formula	space group	case	theory	remark	CBM depth below vacuum [eV]	lab value
GaAlAsSb	P3m1	(11-20) surface, 6.3 Å film	r2SCAN	-	4.56	-
InSb (indium antimonide)	-	slab cut parallel to the (110) plane, around 9 angstroms thick, outermost antimony swapped out for arsenic	r2SCAN	-	4.17	-
α-cristobalite silica	P4_12_12	(001) slab, 8.7 Å thick layer	PBE	-	4.50	SiO2 (phase not stated): electron affinity 0.9 eV
GaN	-	(10-10) film, about 11 Å thick, with In for the outermost Ga	HSE06@PBE	-	4.21	-
Pb3Cd2SeTe4	R-3m	(11-20) surface, 6.6 Å film	PBE	-	4.21	-
Ba2HfO4	I4/mmm	(001) slab, 13.5 Å thick layer	HSE06@PBE	-	0.84	-
Sn3ZnO4	Pmm2	sheet, 3 layers	PBE+D3(BJ)	doubtful	2.86	-
Sn2ZnO3	P21/m	sheet, 2 layers	HSE06@PBE	-	2.97	-
Pb4S3Se	R-3m	(11-20) surface, 8.6 Å film	PBE	-	3.33	-
Pb2SnCd2S5	R3m	(11-20) slab, 4.0 Å thick layer	PBEsol	-	3.22	-
ZrO2 (zirconia)	P4_2/nmc	(101) slab, 8.8 Å thick layer	LDA	-	3.41	ZrO2 (phase not stated): electron affinity 2.4 eV
CSi2N4	P2_1/m	(010) slab, 4.1 Å thick layer	PBEsol	-	4.84	-
YScAlN3	P3m1	(11-20) slab, 9.5 Å thick layer	PBE	-	2.16	-
TiO2 (titanium dioxide)	Pnma	(010) slab, 9.2 Å thick layer	r2SCAN	-	4.13	TiO2 (phase not stated): electron affinity 3.9 eV
BeCd2SSe2	Imm2	(010) surface, 6.1 Å film	HSE06@PBE	-	3.57	-
SnS (tin monosulfide)	Pnma	(010) slab, 4.0 Å thick layer	PBEsol	-	3.97	SnS (Pnma): electron affinity 3.65 eV (single crystal, 300 K, XPS and IPES)
ScSbSe2S	-	two-dimensional (2D) nanosheet	PBEsol	doubtful	3.78	-
In2GaAs2Sb	Imm2	(010) slab, 6.5 Å thick layer	SCAN	-	4.24	-
C (carbon)	-	O on a lattice site in a sheet, site fraction 1/32	PBE+D3(BJ)	-	3.52	-
Mg3Zn2HgO6	C2	(100) surface, 14.7 Å film	PBE0+D4	-	3.87	-
BiSb3Se2Te4	-	two-dimensional (2D) nanosheet	LDA	-	4.65	-
WSeTe	R3m	sheet, 1 layer	B3LYP	doubtful	2.64	-
rhombohedral Bi2Se3	R-3m	sheet, 2 layers	r2SCAN+D3(BJ)	-	5.04	-
3R-WS2	R3m	sheet, 4 layers	LDA	doubtful	4.19	-
GaAlSb2	P-4m2	(100) slab, 19.6 Å thick layer	PBE+D3	-	4.03	-
AlSb	F-43m	(110) surface, 13.1 Å film	HSE06	doubtful: the step to a band edge, which was taken from another method's bands, may not hold here	4.01	electron affinity 3.6 eV ((110) face, photoelectric threshold minus the band gap)
Zn3SO2	Cmc21	(110) surface, 10.2 Å film	r2SCAN	-	4.41	-
corundum-type indium oxide	R-3c	(0001) slab, 9.7 Å thick layer	revPBE+D3(BJ)	-	4.91	In2O3 (Ia-3): electron affinity 4.3 eV
germanium-I	-	(001) slab, H-passivated thin film, t = 5.8 Å	PBE	-	3.41	-
beta-Ga2O3	C2/m	(100) surface, 6.1 Å film	PW91	-	5.08	electron affinity 4 eV (single crystal, (100) face, photoemission spectroscopy)
H2P2ZrO6	P-3m1	sheet, 1 layer	PBE+D3(BJ)	-	2.20	-
GeSb2SeTe3	R3m	two-dimensional (2D) nanosheet, 1 ML	rev-vdW-DF2	doubtful	5.03	-